First-principles data

When Sc7Zr8Al5 (P4/m) is calculated with r2SCAN (remark: the magnetic order is undecided), the net moment is 0.09 μB per atom.
When Y2MgSe4 (P2/m) is calculated with r2SCAN+rVV10, the Fröhlich coupling α of the electrons is 1.44, the binding of the electrons' large polaron is 45.6 meV, the Fröhlich coupling α of the holes is 1.77, the binding of the holes' large polaron is 56.4 meV, the mean energy of the longitudinal polar phonons is 31 meV and the static permittivity behind the polarons is 17.0.
When Ru3B4 (P63/mmc) is calculated with phonons alone in r2SCAN, at 300 K, the mean free path of electrons at 300 K in r2SCAN is 21.9 nm.
We ran r2SCAN on Ca3Co4Si4 (I-43m) and found that its energy of formation is -0.51 eV per atom.
When Ni2PtCuN (P4/mmm) is calculated with r2SCAN, the energy of formation is 0.00 eV per atom.
When Ca3LuPd4 (Im-3m) is calculated with r2SCAN, at 300 K with vibrations, the volume at 300 K with vibrations by r2SCAN is 21.29 Å³ per atom.
We ran r2SCAN on ZrHgH2 (R-3m) and found that its net moment is 0.00 μB per atom.
We ran r2SCAN on Pt2Ga (Fm-3m) and found that its density is 15.53 g/cm³, its energy above competing phases is 14 meV/atom, its cohesive energy is 5.30 eV/atom and its states at Fermi level is 0.34 per eV per atom.
We ran a calculation of effective masses (r2SCAN on HSE06's structure, without spin-orbit coupling) on rhombohedral double perovskite Ba2BiSbO6 and found that its hole mass in the lightest direction is 0.81 mₑ, its hole mass in the heaviest direction is 0.83 mₑ, its holes' distance to the next band at their edge is 1.18 eV, its least vertical distance from the electrons' band to the next, near its edge, in r2SCAN is 2.23 eV and its holes' least distance to the next band, among the states near their edge is 1.09 eV.
When VMoO5(OH) (P1) is calculated with r2SCAN, the volume is 12.0 Å³ per atom.
When SnBi2Po2Te2 (R-3m) is calculated with r2SCAN+rVV10, the volume is 34.7 Å³ per atom.
When SbAsO4 (P21/m) is calculated with r2SCAN, the hole mass in the heaviest direction is 6.73 mₑ, the holes' distance to the next band at their edge is 0.00 eV, the electrons' least distance to the next band, among the states near their edge is 0.00 eV, the holes' least distance to the next band, among the states near their edge is 0.00 eV, the distance from the electrons' edge to the other spin's is 0.00 eV and the distance from the holes' edge to the other spin's is 0.00 eV.
We ran PBEsol on MgIr4Al3 (Im-3m) and found that its phonon-limited resistivity at 300 K along the best direction, with spin-orbit coupling is 2.05 μΩ cm, its ratio of the highest to the lowest resistivity by direction, with spin-orbit coupling is 1, its phonon-limited resistivity at 77 K by Ziman's formula, with spin-orbit coupling is 0.28 μΩ cm, its rise of the phonon-limited resistivity with temperature at 300 K, with spin-orbit coupling is 0.39 % per K, its Drude lifetime of the electrons at 300 K, with spin-orbit coupling is 79.1 fs and its plasma energy in PBEsol, with spin-orbit coupling is 5.49 eV.
We ran r2SCAN on TbN (Fm-3m) and found that its volume is 15.0 Å³ per atom. Measurements on it find a volume of 15.01 Å³/atom (diffraction).
When LiGe (I41/a) is calculated with HSE06, the calculated band gap is 0.00 eV.
We ran r2SCAN+rVV10 on YScCF2 (R-3m) and found that its density is 4.39 g/cm³ and its cohesive energy is 6.26 eV/atom.